Formula  Symmetry  Case  Theory  Remark  Result  lab value
MoSSe  No. 187  ε$_{biax}$ = +1% in the (0001) plane  GW (G0W0 from PBE)  doubtful  calculated E$_{gap}$ 0.86 eV  MoSSe (P3m1): optical gap 1.78 eV (film, 1 layer, 0 K, photoluminescence of the neutral exciton)
BiSbTe$_{3}$  No. 10  uniaxial strain ∥ [010]: +2%  r²SCAN+rVV10  -  calculated E$_{gap}$ 0.24 eV  -
tetradymite-type Sb$_{2}$SeTe$_{2}$  -  ε$_{biax}$ = -1.6% in the (0001) plane  PET-OMat-S+D3(BJ) (machine-learned potential)  -  elastic strain energy 3.228 meV per atom; mean biaxial stress (tension positive) -1.141 GPa  -
FeCo3B4  Cm  -  MACE-MPA-0 (machine-learned potential)  -  Hill-averaged shear modulus G$_{H}$ 128.4 GPa; E$_{VRH}$ 328.1 GPa; ν (Hill average) 0.278; polycrystalline longitudinal sound velocity 7.556 km/s; v$_{t}$ (polycrystal) 4.192 km/s; Debye temperature (elastic) 699.9 K  -
Ni$_{2}$YSi$_{2}$  No. 139  uniaxial strain ∥ [001]: -1%  PET-OMat-S (machine-learned potential)  -  elastic strain energy 0.772 meV per atom; uniaxial normal stress (compression negative) -1.654 GPa  -
rock-salt titanium nitride  No. 225  at p = 3 GPa  PBEsol  -  a 4.191 Å; crystallographic density D$_{x}$ 5.583 g/cm^3; average nearest-neighbour interatomic distance 2.095 Å; minimum first-shell distance around N 2.095 Å; maximum distance from N to its first-shell neighbors 2.095 Å; relative volume change -0.966 %  TiN (Fm-3m) at ambient pressure: density 5.43 g/cm³ (theoretical density); TiN (rocksalt, Fm-3m) at ambient pressure: a = 4.238 Å
AgRbS  No. 129  -  RPBE  -  formation energy per atom -0.67 eV atom⁻¹  -
WO3  Cmcm  +1.5% shear strain between [001] and [100]  MACE-MPA-0 (machine-learned potential)  -  lowest zone-center optical phonon frequency (negative if imaginary) -47.03 cm-1  -
YDy  No. 187  uniaxial strain ∥ [0001]: +2.4%  LDA  -  calculated E$_{gap}$ 0.00 eV  -
CoCu$_{6}$O$_{4}$  No. 137  -  PBE+U  -  volume per atom 12.1 A^3/atom  -
SnGeSb$_{4}$Se$_{8}$  No. 8  ε$_{biax}$ = -3% in the (010) plane  PBEsol  -  a 12.38 Å; lattice parameter b 5.710 Å; length of lattice vector c 11.12 Å; crystallographic density D$_{x}$ 6.107 g/cm^3; average nearest-neighbour interatomic distance 2.664 Å; minimum first-shell distance around Sb 2.647 Å  -
ZrHf$_{3}$N$_{4}$  No. 139  ε$_{biax}$ = -1.2% in the (110) plane  PET-OMat-S (machine-learned potential)  -  volume per atom 11.6 A^3/atom  -
BeY2As2Te  P-6m2  -  PBEsol  -  electron effective mass 0.53 mₑ  -
scandium tantalate  No. 65  ε$_{biax}$ = -3.6% in the (001) plane  PBE  -  maximum distance from O to its first-shell neighbors 2.093 Å; (001) out-of-plane strain 2.351 %  -
Al$_{5}$CuNi$_{3}$Ru  No. 99  [100], [001] shear strain component = +3.6%  rSCAN  -  DOS within ~0.2 eV of E$_{F}$ 0.303 states/eV per atom  -
HfGeN$_{2}$  No. 123  -  PBEsol  -  lowest zone-center optical phonon frequency (negative if imaginary) -133.0 cm-1  -